Computed values

LaAlGe (I4$_1$md, no. 109)
functional: r2SCAN
formation energy from the elements: -0.8 eV per atom

Bi$_2$InSe$_4$I (R3m, no. 160)
functional: r²SCAN+rVV10
formation energy from the elements: -0.5 eV per atom

Tl$_2$SrTe$_2$ (P$\bar{3}$m1, no. 164)
functional: r2SCAN
formation energy from the elements: -1.0 eV per atom

OsO$_2$Cl (P4/mmm, no. 123)
functional: r²SCAN, from the optical spectrum
intraband plasma energy ħω_p: 5.53 eV

KSbTe$_2$ (Fd$\bar{3}$m, no. 227)
functional: r²SCAN, of the electrons alone
optical birefringence: 0.000
index of refraction: 3.455

Cs$_2$KScF$_6$ (Fm$\bar{3}$m, no. 225)
functional: r2SCAN
ε$_∞$: 2.22
minimum optical vibrational frequency: 46 cm⁻¹
highest optical phonon frequency for q → 0 including the nonanalytic term: 532 cm⁻¹
maximum principal refractive index n$_{max}$: 1.49
largest principal value of Z*(Sc): 3.38 e

Ti$_3$ZnAl (I4mm, no. 107)
functional: r2SCAN
ρ: 4.84 g/cm3
ΔE vs. competing phases: 23 meV atom⁻¹
cohesive energy per atom: 4.11 eV per atom
DOS at the Fermi level: 0.44 per eV per atom

RbAlO$_2$ (Fd$\bar{3}$m, no. 227)
functional: HSE06
calculated E$_g$^dir: 5.07 eV
ρ: 3.70 g/cm3
ΔE vs. competing phases: 17 meV atom⁻¹

SrGa$_2$Se$_4$ (I422, no. 97)
functional: r²SCAN+rVV10
remark: without LO-TO splitting
highest-frequency Γ mode without LO–TO splitting: 292 cm⁻¹

DyRhBi (F$\bar{4}$3m, no. 216)
functional: PBEsol
formation energy from the elements: -0.8 eV per atom

ZrNiAs (Pnma, no. 62)
functional: r2SCAN
ρ: 8.13 g/cm3
ΔE vs. competing phases: 2 meV atom⁻¹
cohesive energy per atom: 5.36 eV per atom
DOS at the Fermi level: 0.44 per eV per atom

TiMoO₂(PO₄)₂ (P4/n)
functional: r²SCAN+rVV10
volume per atom: 11 Å^3/atom

IO2F (C2)
functional: DD-r²SCANH with spin-orbit coupling
DD-r2SCANH minimum direct gap minus fundamental gap: 0.21 eV

ilmenite-type MgTiO$_3$
functional: HSE06
calculated E$_g$^dir: 5.33 eV
experiment: band gap = 3.7 eV (geikielite)

elpasolite Cs$_2$NaInF$_6$
functional: r²SCAN+rVV10
volume per atom: 17 Å^3/atom
experiment: volume = 17.65 Å³/atom (diffraction)

Ge$_2$ON$_2$ (Cmc2$_1$, no. 36)
functional: G0W0 with spin-orbit coupling
calculated bandgap: 5.0 eV

CaBeSiO$_4$ (I$\bar{4}$, no. 82)
functional: HSE06
calculated E$_g$^dir: 7.54 eV

LuY$_2$C$_6$ (I4/mmm, no. 139)
functional: r2SCAN
ρ: 5.79 g/cm3
ΔE vs. competing phases: 73 meV atom⁻¹
cohesive energy per atom: 6.81 eV per atom
DOS at the Fermi level: 0.24 per eV per atom

Cs2LaAcO4 (P-3m1)
functional: GW (G0W0 from r²SCAN)
calculated bandgap: 4.7 eV

Na$_2$SiO$_3$ (Cc, no. 9)
functional: HSE06
calculated E$_g$^dir: 5.93 eV

Pb3MgNb2O9 (Cmmm)
functional: an optimally tuned hybrid (PBE-based)
SR exact-exchange weight from optimal tuning: 21.6 %
second central moment of the Wannier function used in the tuning procedure: 1.37 Å²

YNi$_3$Be$_2$ (P6/mmm, no. 191)
functional: r2SCAN
resistivity ρ at 300 K: 12 uOhm cm

ZrO(CO3) (Amm2)
functional: HSE06
calculated bandgap: 4.9 eV

β-LiAlH$_4$
functional: r2SCAN
formation energy from the elements: -0.2 eV per atom
experiment: LiAlH4 (P21/c): formation enthalpy = -116.3 kJ/mol, or -0.2009 eV/atom (298.15 K)